Calculated properties

Q: What does DFT-PBE give for RuMn3Te8 [R-3, no. 148]?
A: The DOS within ~0.4 eV of EF is 0.611 states/eV per atom, the spin polarization near the Fermi level is -68.50 % and the max. atomic spin moment ms is 1.300 μ_B.

Q: What does DFT (LDA) give for Sr3Mn2O5Br2 [I4/mmm, no. 139]?
A: The DOS within ~0.4 eV of EF is 0.190 states/eV per atom, the spin polarization near the Fermi level is 25.78 % and the max. atomic spin moment ms is 3.075 μ_B.

Task: estimate the DFT (LDA) result for HfTiTaN3 [P-3m1, no. 164] (+0.75% biaxial strain in the (0001) plane).
Answer: DOS within ~0.4 eV of EF 0.382 states/eV per atom and avg. in-plane stress (+ = tension) 3.636 GPa

Q: What does DFT (LDA) give for Ta3V3B8 [Cm] (-3.6% biaxial strain in the (001) plane)?
A: The DOS within ~0.4 eV of EF is 0.357 states/eV per atom.

Q: What does DFT (LDA) give for W2Nb2Se7Te [Pm, no. 6]?
A: The DOS within ~0.4 eV of EF is 0.465 states/eV per atom.

Q: What does LAK give for Ti6VC2N5 [R3m, no. 160]?
A: The DOS within ~0.4 eV of EF is 0.391 states/eV per atom.

Task: estimate the DFT-PBE result for a two-dimensional structure of niobium disulfide.
Answer: DOS within ~0.4 eV of EF 0.493 states/eV per atom

Q: What does DFT-PBEsol give for SnCdO2 [P4mm] (at 1 GPa) (remark: doubtful: the average over energy may be far from the value at the Fermi level itself, and can even change the other way)?
A: The DOS within ~0.4 eV of EF is 0.306 states/eV per atom.

Q: What does DFT-r2SCAN give for Pd4Au3Ag2In3 [P-3m1, no. 164] (at 3 GPa)?
A: The DOS within ~0.4 eV of EF is 0.315 states/eV per atom.

Q: What does WC give for PdMnSb [I-4m2] (remark: not the ground state)?
A: The DOS within ~0.4 eV of EF is 0.455 states/eV per atom and the max. atomic spin moment ms is 4.016 μ_B.
In the lab, PdMnSb (F-43m) shows an ordered moment of 3.95 μB (for Mn, XMCD sum rules).

Task: estimate the DFT-PBEsol result for Ca2RuO4 [Cmce].
Answer: DOS within ~0.4 eV of EF 0.416 states/eV per atom, spin polarization near the Fermi level -7.95 % and max. atomic spin moment ms 0.816 μ_B
As measured, Ca2RuO4 (Pbca) has an ordered moment of 1.3 μB (for Ru, by neutron diffraction, on a powder).

Q: What does DFT-PBEsol give for TaNb5C6 [P-6m2, no. 187]?
A: The DOS within ~0.4 eV of EF is 0.744 states/eV per atom.